Computed values

Crystal & Space group & Functional & Formation energy from the elements [eV/atom] & experiment \\
\hline
Al6Si4Sb & R-3c & r²SCAN & 0.3 & - \\
Na$_2$Pd(CN)$_4$ & P$\bar{1}$, No. 2 & r²SCAN & -0.1 & - \\
PbTe (lead monotelluride) & R$\bar{3}$m, No. 166 & r2SCAN+rVV10 & -0.5 & PbTe (B1, Fm-3m): formation enthalpy -73.2 kJ/mol (298 K) \\
Cu$_2$ICl & P$\bar{3}$m1, No. 164 & r2SCAN+rVV10 & -0.3 & - \\
hcp molybdenum & - & r²SCAN & 0.5 & - \\
mercury tin chloride HgSnCl$_3$ & C2/m, No. 12 & r2SCAN+rVV10 & -1.0 & - \\
potassium molybdenum sulfide K$_2$Mo$_3$S$_3$ & P$\bar{6}$m2, No. 187 & r2SCAN+rVV10 & -0.9 & - \\
HfS$_2$ (hafnium(IV) sulfide) & P4$_2$/mnm, No. 136 & r2SCAN+rVV10 & -1.7 & - \\
Na2PdSb & F-43m & r²SCAN & -0.4 & - \\
Bi$_3$SIBr$_2$ & C2/m, No. 12 & r2SCAN+rVV10 & -0.5 & - \\
HfNbCAs & P$\bar{3}$m1, No. 164 & r²SCAN & -1.0 & - \\
cesium zirconium bismuth telluride CsZr$_3$Bi$_3$Te & R$\bar{3}$m, No. 166 & r²SCAN & -0.6 & - \\
lithium bismuth indium sulfide Li$_2$BiInS$_4$ & P2/c, No. 13 & r²SCAN & -0.9 & - \\
Li$_2$CrO$_4$ (dilithium chromate) & R$\bar{3}$, No. 148 & r²SCAN & -2.1 & formation enthalpy -1389 kJ/mol, or -2.056 eV/atom (298.15 K, National Bureau of Standards evaluation of thermochemical measurements) \\
Bi$_2$OS$_2$ & P4/nmm, No. 129 & r2SCAN+rVV10 & -0.8 & - \\
CuI7 & Cm & r2SCAN+rVV10 & 0.0 & - \\
Be(N3)Br & C2/m & r2SCAN+rVV10 & -0.3 & - \\
PbClF (lead chloride fluoride) & P$\bar{6}$2m, No. 189 & r2SCAN+rVV10 & -2.0 & PbClF (P4/nmm): formation enthalpy -534.7 kJ/mol (298 K) \\
BaAg3CuS3 & Cmcm & r²SCAN & -0.8 & - \\
Al$_2$S$_3$ (aluminium sulphide) & Cc, No. 9 & HSE06+D3 & -1.2 & Al2S3 (P61): formation enthalpy -724 kJ/mol (single crystal, 298 K) \\
U$_2$ScB$_6$C$_3$ & P6/mmm, No. 191 & r²SCAN & -0.6 & - \\
manganese iron cobalt silicide MnFeCoSi & F$\bar{4}$3m, No. 216 & r²SCAN & -0.3 & - \\
(C$_3$H$_7$N$_6$)$_2$Cl$_2$·H$_2$O & Cmc2$_1$, No. 36 & r2SCAN+D4 & -0.4 & - \\
intermetallic Mg$_3$Cd & I4/mmm, No. 139 & r²SCAN & -0.1 & Mg3Cd (DO19, P63/mmc): formation enthalpy -22.6 kJ/mol \\
intermetallic NaHoGa$_4$ & P$\bar{6}$m2, No. 187 & r²SCAN & -0.5 & - \\
strontium palladium arsenide SrPdAs$_2$ & Cmcm, No. 63 & r2SCAN+rVV10 & -0.9 & - \\
lithium copper zirconium sulfide LiCuZrS$_3$ & Cmcm, No. 63 & r²SCAN & -1.4 & - \\
barium strontium chloride Ba$_2$SrCl$_6$ & I4/mmm, No. 139 & r2SCAN+rVV10 & -3.0 & - \\
Hg2MoO4 & P2/c & r²SCAN & -1.4 & - \\
thallium calcium oxide Tl$_2$CaO$_2$ & R$\bar{3}$m, No. 166 & r2SCAN+rVV10 & -1.7 & - \\
intermetallic BaGa$_7$ & P4/mmm, No. 123 & r²SCAN & -0.3 & - \\
SeO2 & Pmc21 & r²SCAN & -0.7 & SeO2 (P42/mbc): formation enthalpy -230.1 kJ/mol, or -0.7949 eV/atom (298 K) \\